DFT results

DFT (r2SCAN) gives NaBiCu2O4 (Imm2) a calculated smallest valence-to-conduction band separation at the same k-point of 0.96 eV.
DFT (r2SCAN) predicts that orthorhombic CdMn3S4 (Cmmm) has a density ρ of 4.64 g/cc, an energy above the convex hull of competing phases of 77 meV atom⁻¹ and an atomization energy per atom of 3.79 eV/atom.
r2SCAN+U gives trigonal KFeWO5 (P321) a volume per atom of 14 A^3/atom.
r2SCAN+rVV10 predicts that orthorhombic Sc2InCl2F5 (Amm2) has a formation energy per atom of -3.4 eV/atom.
hybrid DFT (HSE06) predicts that rhombohedral ZnScGaO4 (R3m) has a volume per atom of 11 A^3/atom.
DFT (r2SCAN) predicts that tetragonal LaRu2B2 (I4/mmm) has a volume per atom of 16 A^3/atom.
DFT (PBE) predicts that NbVO4 (I41md) has a site magnetic moment (max.) of 1.36 μB, a J_s of 0.35 T, a magnitude of the spin polarization at the Fermi level of 100 % and an energy advantage of parallel spin alignment over the best alternative arrangement of 15 meV per magnetic atom.
DFT (r2SCAN) gives Sb2O3 (Pccn) a formation energy per atom of -1.4 eV/atom. When it is measured, the formation enthalpy is -708.7 kJ/mol (298 K, assessed thermochemical value).